DFT results

Crystal  Symmetry  System  Functional  Result  expt.
AlBNP  P3m1, trigonal  neutral nitrogen vacancy, supercell of 36 atoms  PBE+D3  calculated energy gap between occupied and unoccupied states 0.000 eV  -
L10 NiPt  -  (110) slab, slab thickness = 7.7 Å  DFT (PBE)  net magnetization 0.51 Bohr magnetons per atom  -
RuNiSi4  P4/mmm  neutral Si-on-Ni antisite, 24-atom cell, from the pure elements  DFT (PBE)  formation enthalpy 1.79 eV  -
Mg4SnGeSi2O12  P1, triclinic  -  DFT (PBEsol)  calculated energy gap 2.83 eV  -
Ca4P2O  I4/mmm, tetragonal  (100) slab, slab thickness = 9.0 Å  PBEsol0  calculated Eg^dir 2.048 eV  -
CsInO2  P6_3/mmc, hexagonal  neutral oxygen vacancy, 32 atoms per supercell, pure elements as reference  DFT (PBEsol)  formation enthalpy 4.38 eV  -
zinc-blende AlP  F-43m  -  DFT (PBE)  cell volume per atom 20.9 Å³/atom  -
monoclinic InSe  C2/m  sheet, 1 layer  HSE06@PBE  ionization energy 5.83 eV  -
Cd2SSe  Pm, monoclinic  phosphorus substitutional on selenium (site 2 of 4), site fraction 1/8  DFT (PBE)  unit-cell edge length a 6.991 Å; unit-cell parameter b 4.232 Å; lattice constant c 14.92 Å; average distance from the dopant site to its 4 nearest neighbors 2.536 Å; relative change in volume per atom -0.850 %  -
hcp Pt  P63/mmc  (11-20) surface, 9.7 Å film  DFT (PBE)  calculated energy gap 0.00 eV  bulk Pt (phase not stated): band gap 0 eV (a metal, no gap)
Ga3Al3P2As4  P3m1  -  GFN1-xTB (tight binding)  shear modulus (VRH average) 31.36 GPa; VRH-averaged elastic modulus E 80.29 GPa; elastic stiffness c11 109.7 GPa; elastic stiffness c12 45.05 GPa; elastic stiffness c13 28.28 GPa; elastic stiffness c33 125.2 GPa  -
WMo2  P-3m1, trigonal  (10-10) slab, slab thickness = 7.6 Å  EAM (force field)  surface energy per unit area 2.56 J/m²  -
GePb2SiC3Sn  Pmm2  -  r2SCAN meta-GGA  E_f 0.84 eV per atom  -
TiNiSi4  R-3m, rhombohedral  neutral nickel vacancy, supercell of 24 atoms  DFT (PBEsol)  mean outward relaxation of the nearest neighbours around the defect -0.058 Å; maximum atomic displacement in the host lattice 0.214 Å  -
wurtzite CdTe  P6_3mc, hexagonal  (11-20) slab, slab thickness = 9.2 Å  DFT (PBEsol)  surface energy per unit area 0.24 J/m²  -
rock salt AgCl  Fm-3m, cubic  cesium substitutional on silver, site fraction 1/16  DFT (PBEsol)  average distance from the dopant site to its 6 nearest neighbors 3.380 Å; relative change in volume per atom 9.565 %  -
MnO2  P4_2nm, tetragonal  nitrogen substitutional on oxygen, site fraction 1/24  DFT (PBE)  substitutional energy 3.44 eV  -
GeSi2C2Sn  P3m1, trigonal  neutral carbon vacancy (next to 4 Si), supercell of 24 atoms  MS2  density of electronic states g(E) within roughly 0.4 eV on either side of the Fermi level 0.169 states/eV per atom  -
CoNiAs2  P-3m1, trigonal  (11-20) slab, slab thickness = 3.6 Å  optB86b-vdW  E_vac − EF 4.94 eV  -
Mo3CrS4Se4  P3m1, trigonal  tantalum substitutional on molybdenum (next to 6 S), site fraction 1/9  rVV10  unit-cell edge length a 3.275 Å; lattice constant c 25.23 Å; average distance from the dopant site to its 6 nearest neighbors 2.476 Å; relative change in volume per atom 0.338 %  -
zinc-blende GaSb  F-43m  (110) surface, 8.6 Å film  WC  calculated Eg^dir 1.036 eV  bulk GaSb (zincblende, F-43m): band gap 0.75 eV (300 K)
SnPbS2  P4/mmm, tetragonal  -  revPBE  calculated energy gap 0.00 eV  SnPbS2 (Pnma): optical gap 1.05 eV
In2GaAlP4  P3m1, trigonal  (11-20) slab, slab thickness = 6.1 Å  DFT (PBE)  mean distance to the closest neighbouring atom 2.425 Å; slab thickness d between the centres of the outermost atoms 4.696 Å; minimum nearest-neighbour distance 2.317 Å  -
AlGa3As4  Pm-3m  Hg substituting for Al, 1 in 4  r2SCAN meta-GGA  substitutional energy 1.17 eV  -
GaAlNP  P3m1, trigonal  (11-20) slab, slab thickness = 3.5 Å  DFT (PBE)  electron affinity χ 3.14 eV  -
TaNbN2  P-6m2, hexagonal  (11-20) slab, slab thickness = 7.3 Å  vdW-DF-cx  density of electronic states g(E) within roughly 0.2 eV on either side of the Fermi level 0.518 states/eV per atom  -
ScAlO3  R3c, rhombohedral  (11-20) slab, slab thickness = 10.1 Å  DFT (PBEsol)  electron affinity χ 2.80 eV  -
HgCd2S2Se  P3m1, trigonal  (11-20) slab, slab thickness = 4.2 Å  DFT (PBEsol)  ionization energy 5.72 eV  -
Mo4S5Se3  P3m1, trigonal  neutral selenium vacancy (site 3 of 3), supercell of 36 atoms  PBE+D3(BJ)  mean outward relaxation of the nearest neighbours around the defect -0.031 Å; maximum atomic displacement in the host lattice 0.032 Å  -
K5BaSrSb3  I-4m2, tetragonal  -  PET-MAD-S 1.6 (machine-learned potential)  B0 16 GPa  -
PtS2  P-3m1, trigonal  nanosheet, 2-layer-thick film  MACE-MPA-0+D3(BJ) (machine-learned potential)  energy of cleavage 0.62 J/m²  -
FeNi3  Fm-3m, cubic  -  EAM (force field)  cell volume per atom 10.8 Å³/atom  FeNi3 (Pm-3m): volume 11.14 Å³/atom (diffraction)